* LaCuSi (P63/mmc): DFT-PBEsol density of states N(E) averaged over approximately E$_{F}$ ± 0.4 eV 0.618 states/eV per atom
* monoclinic ordered Mg$_{0.25}$Cd$_{0.5}$Hg$_{0.25}$Se (Cm), (0 1 0) face, film thickness 6.4 Å: AM05 E$_{surf}$ 0.34 J/m²
* hexagonal C$_{2}$MoSi (P6$_{3}$mc): DFT-PBE formation energy from the elements 0.25 eV atom⁻¹
* WTe2, neutral W vacancy in a sheet, 36-atom cell: DFT-PBEsol total spin moment per cell 2.005 μB, largest atomic spin magnetic moment 0.090 μB
* trigonal Hf$_{3}$SSe$_{5}$ (P3m1), Se$_{S}$[0] defect, 36 atoms per supercell: r2SCAN+D3(BJ) mean radial shift ⟨Δr⟩ of the defect's first neighbours (negative if inward) 0.033 Å, maximum change in position of a host atom 0.038 Å
* rocksalt NTi (Fm$\bar{3}$m), (1 1 0) face, film thickness 5.9 Å: revPBE density of states N(E) averaged over approximately E$_{F}$ ± 0.2 eV 0.554 states/eV per atom
* cubic intermetallic LiGa$_{3}$ (Pm$\bar{3}$m), (1 1 1) face, film thickness 9.3 Å: SCAN (remark: doubtful: it includes the strain energy of another functional's geometry) E$_{surf}$ 0.61 J/m²
* rock-salt InAs (Fm-3m): rSCAN density of states N(E) averaged over approximately E$_{F}$ ± 0.2 eV 0.522 states/eV per atom, average v$_{F}$ 8.124 10⁵ m/s
* HfZr2N3 (P-3m1), O substituting for N (next to 6 Zr), 16.7% O: DFT-PBEsol a-axis lattice constant 3.195 Å, unit-cell parameter c 7.904 Å, average nearest-neighbor distance at the 6-coordinate dopant site 2.315 Å, ΔV$_{atom}$/V$_{atom}$ -0.061 %
* rhombohedral AlGaNP (R3m), Se$_{P}$ defect, substitution level 1/7: PET-OMat-S (machine-learned potential) substitutional energy -0.43 eV
* hexagonal ordered Hf$_{0.25}$Zr$_{0.75}$ (P6$_{3}$/mmc): revPBE (remark: doubtful: it includes the strain energy of another functional's geometry) formation energy from the elements 0.02 eV atom⁻¹
* monoclinic KMnS$_{2}$ (potassium manganese sulfide) (C2/c), (0 0 1) face, film thickness 4.9 Å: revPBE largest atomic spin magnetic moment 3.853 μB
* hexagonal intermetallic Ti$_{2}$Sn (P6$_{3}$/mmc), (11$\bar{2}$0) face, film thickness 9.4 Å: DFT-PBEsol vacuum work function 4.35 eV
* α-ITe, sheet, 1 ML: DFT (LDA) ionization energy 5.30 eV
* trigonal TaNb$_{2}$V$_{2}$N$_{5}$ (tantalum niobium vanadium nitride) (P3m1): DFT-r2SCAN (remark: doubtful: the average over energy may be far from the value at the Fermi level itself, and can even change the other way) density of states N(E) averaged over approximately E$_{F}$ ± 0.4 eV 0.126 states/eV per atom
* tetragonal ZrMoTe$_{8}$ (zirconium molybdenum telluride) (P422), (1 0 0) face, film thickness 19.7 Å: PET-OMat-S (machine-learned potential) E$_{surf}$ 0.11 J/m²
* thenardite (Na$_{2}$O$_{4}$S) (Fddd): PBEsol+D3(BJ) computed band gap 5.20 eV
* BaSi (Cmcm), (001) surface, 4.1 Å film: DFT (LDA) E$_{surf}$ 0.77 J/m²
* rhombohedral ordered Mg$_{0.2}$Zn$_{0.8}$O (R$\bar{3}$m), v$_{Zn}$[0] defect (site 1 of 2), 40-atom supercell, elemental reference states: DFT-r2SCAN (remark: doubtful: it includes the strain energy of another functional's geometry) formation energy 5.22 eV
* PtNiCuAl2 (P3m1), (11-20) surface, 8.1 Å film: revPBE vacuum work function 4.53 eV
* monoclinic Li$_{2}$CuO$_{2}$ (lithium copper oxide) (C2/m), Ag$_{Cu}$ defect, substitution level 1/5: DFT (LDA) (remark: doubtful) density of states N(E) averaged over approximately E$_{F}$ ± 0.4 eV 0.434 states/eV per atom
* orthorhombic TiTaC (titanium tantalum carbide) (Imma), Ta$_{i}$[0] defect, 24-atom supercell, elemental reference states: PET-OMAD-S (machine-learned potential) formation energy 7.73 eV
* trigonal SeSn$_{3}$Te$_{2}$ (P$\bar{3}$m1), (10$\bar{1}$0) face, film thickness 3.8 Å: DFT-PBEsol computed band gap 0.00 eV
* tetragonal ordered AlSb$_{0.75}$P$_{0.25}$ (P$\bar{4}$2m), v$_{Al}$[0] defect, 32-atom simulation cell, -1% equibiaxial strain parallel to (001): DFT-PBEsol mean radial shift ⟨Δr⟩ of the defect's first neighbours (negative if inward) -0.303 Å, maximum change in position of a host atom 0.476 Å
* AuCu3Sn4 (P-3m1), (10-10) surface, 7.4 Å film: DFT-PBE E$_{surf}$ 0.70 J/m²
* fluorite-type H$_{2}$Lu (Fm$\bar{3}$m), (1 1 1) face, film thickness 8.7 Å: r2SCAN+D3(BJ) (remark: doubtful: it includes the strain energy of another functional's geometry) E$_{surf}$ 1.13 J/m²
* trigonal S$_{5}$Se$_{3}$Sn$_{3}$Ti (P3m1), O$_{i}$[0] defect, 36 atoms per supercell: PBE+D3(BJ) computed largest gap near E$_{F}$ 0.494 eV, computed highest occupied to lowest unoccupied eigenvalue gap 0.494 eV
* Al2NP (R3m), In substituting for Al (4-fold site), 1 in 14: DFT (LDA) (remark: doubtful: it includes the strain energy of another functional's geometry) substitutional energy 2.22 eV
* orthorhombic HfPtGe$_{2}$ (hafnium platinum germanide) (Pmn2$_{1}$), (1 0 0) face, film thickness 7.7 Å: DFT (LDA) (remark: doubtful: it includes the strain energy of another functional's geometry) E$_{surf}$ 1.72 J/m²
* GaSe (gallium selenide), Se$_{Ga}$[0] defect in a sheet, 36 atoms per supercell: DFT-PBEsol thickness between the outermost atoms 4.929 Å, mean radial shift ⟨Δr⟩ of the defect's first neighbours (negative if inward) 0.208 Å, maximum change in position of a host atom 0.237 Å
* rhombohedral Mg$_{3}$Al$_{2}$O$_{6}$ (magnesium aluminum oxide) (R3m): SevenNet-l3i5 (machine-learned potential) formation energy from the elements -2.74 eV atom⁻¹
* tetragonal Ba$_{2}$BiTaO$_{6}$ (barium bismuth tantalum oxide) (I4/m), v$_{Ba}$[0] defect, 30 atoms per supercell: HSE06@PBE computed largest gap near E$_{F}$ 2.323 eV, computed highest occupied to lowest unoccupied eigenvalue gap 1.429 eV [experiment: Ba2BiTaO6 (R-3): band gap = 3.2 eV (film, 40 nm, optical absorption)]